DFT results

1. Ti4Ta3VC8 in C2/m, -1.2% uniaxial strain along [001]: DFT (r2SCAN) calculated E<sub>gap</sub> 0.00 eV
2. indium oxide (In<sub>2</sub>O<sub>3</sub>) in P-3m1, no. 164: DFT (PBE) (remark: without LO-TO splitting) highest optical phonon frequency at Γ 486 cm⁻¹ [lab value: In2O3 (cubic bixbyite, Ia-3): highest zone-centre phonon 636.2 cm⁻¹ (single crystal, 10 K, Raman spectroscopy)]